Calculated properties

compound, space group, case, theory, remark, result, expt.
cotunnite HfO2, -, "biaxially strained by +3% in the (001) plane, cell otherwise fixed", hybrid DFT (HSE06), -, computed energy gap 4.96 eV, unstrained HfO2 (phase not stated): band gap = 5.8 eV
YHf2Al4, "I4/mmm, #139", -0.8% equibiaxial strain in (001), DFT (LDA), -, DOS near EF (about ±0.2 eV) 0.815 states/eV per atom, -
Ca3Cu3Ga6Sn2Si, "C2, #5", external pressure of 3 GPa, PET-OMat-S (machine-learned potential), -, atomic volume 19.2 A^3/atom, -
Ga2TeSe, "P3m1, #156", "ordered, space group P3m1, 33% unlike pairs", HSE06+D3, -, computed energy gap 0.98 eV, "GaTe0.5Se0.5 (alloy, monoclinic, C2/m): band gap = 1.8 eV (nanostructure, photoluminescence)"
VIn3O6, R3, no spin, DFT (r2SCAN), doubtful: it includes the strain energy of another functional's geometry, total energy referenced to the ferromagnetically initialised calculation 1237 meV per V atom, -
CuSn2, "Fm-3m, #225", using the IrSn2 cell parameters, hybrid DFT (HSE06), -, bulk elastic modulus 86 GPa, -
HfAlPd6, "P4/mmm, #123", -, HSE03, -, computed energy gap 0.00 eV, -
Sr2FeWO6, "Fm-3m, #225", in the ferromagnetic phase, DFT (r2SCAN), -, net spin moment 0.40 μB per atom, -
SnGeSSe, "Pm, #6", "+2.25% shear, axes [100] and [001]", rev-vdW-DF2, -, harmonic average of the effective mass of holes over crystal directions 0.279 m₀; strain energy Es 0.693 meV per atom; shear stress τ 0.410 GPa, -
monoclinic NiWO4, -, +2% equibiaxial strain in (010), hybrid DFT (HSE06), -, net spin moment 0.33 μB per atom, -
Ta4Ru, "I4/m, #87", -, mBEEF, -, DOS near EF (about ±0.2 eV) 0.607 states/eV per atom, -
Y2Ga4ScAlN8, Amm2, -2% uniaxial strain along [001], DFT (PBEsol), -, atomic volume 13.0 A^3/atom, -
CsAgPtF6, "P312, #149", using the RbAgPtF6 cell parameters, DFT (r2SCAN), doubtful, me* 3.27 m₀, -
Pb2ZrSnO6, "Pmm2, #25", -, DFT (r2SCAN), -, atomic volume 14.2 A^3/atom, -
Cr2OSeBr2, "Pmmn, #59", external pressure of 1 GPa, PBEsol+DMFT, -, largest long-lived d-shell local moment in the paramagnetic state 3.134 μB; instantaneous d-shell moment (maximum over sites) 3.305 μB, -
Sc3HfAg4, P4/mmm, -, HSE03+SOC, -, atomic volume 20.1 A^3/atom, -
Cd3MgS2Te2, "Pmm2, #25", +1.6% equibiaxial strain in (100), BLYP+D3, -, me* 0.11 m₀, -
Pb3CdS2Se2, "R3m, #160", "biaxially strained by -2.25% in the (11-20) plane, cell otherwise fixed", TASK, -, me* 0.27 m₀, -
SrCaPt2O6, "C2/m, #12", -, hybrid DFT (HSE06), doubtful, harmonic average of the effective mass of holes over crystal directions 2.265 m₀, -
TaW3Se8, "P-6m2, #187", -2% [11-20] uniaxial strain, r2SCAN+D3(BJ), -, computed energy gap 0.00 eV, -
Ga2Al2PSb3, "C2, #5", -, hybrid DFT (HSE06), -, computed smallest valence-to-conduction band gap at the same k-point 1.475 eV, -
Pt2Cu7, "Immm, #71", -, DFT (r2SCAN), -, atomic volume 12.5 A^3/atom, -
Cs2MgBr2Cl2, "I4/mmm, #139", -, hybrid DFT (HSE06), -, computed smallest valence-to-conduction band gap at the same k-point 5.549 eV; harmonic average of the effective mass of holes over crystal directions 1.931 m₀, -
cubic NiO, -, -, DFT (LDA), not the ground state; doubtful, atomic volume 8.3 A^3/atom, volume = 9.08 Å³/atom (diffraction)
KRb5Au2Br4, "C2/m, #12", -, DFT (r2SCAN), doubtful, harmonic average of the effective mass of holes over crystal directions 2.612 m₀, -
Al4NbGa3, "I4/mmm, #139", -, PET-OMat-S (machine-learned potential), -, enthalpy of formation 0.00 eV atom⁻¹, -
Ba2La2O5, "P2_1/c, #14", -, GW (G0W0@PBEsol), "doubtful: the step to a band edge, which was taken from another method's bands, may not hold here", computed energy gap 5.48 eV, -
half-Heusler ErNiSb, "F-43m, #216", -1% equibiaxial strain in (110), MACE-MPA-0 (machine-learned potential), -, strain energy Es 2.680 meV per atom; mean in-plane stress σ∥ (positive = tensile) -2.068 GPa, -
NbZr2C2, "Immm, #71", -, DFT (PBEsol), -, enthalpy of formation -0.71 eV atom⁻¹, -
Pt3AgIn2, "P4/mmm, #123", -, DFT (r2SCAN), -, elastic tensor component C33 189.2 GPa; elastic tensor component C44 58.74 GPa; isotropic Poisson ratio (VRH) 0.439; longitudinal acoustic velocity (polycrystalline average) 3.566 km s⁻¹; vt (polycrystal) 1.174 km s⁻¹; θD^el 154.2 K, -
Co2Se, "Cmcm, #63", -, rev-vdW-DF2, -, ρ 7.177 g/cm3; mean nearest-neighbor separation 2.354 angstrom; cell parameter a 3.506 angstrom; lattice constant b 14.63 angstrom; cell length c 3.551 angstrom; average nearest-neighbor distance at the 4-coordinate Se site 2.355 angstrom, -
Nb3Ag, "P4/nmm, #129", -, HSE12, -, computed energy gap 0.00 eV, "Nb3Ag (phase not stated): band gap = 0 eV (a metal, no gap)"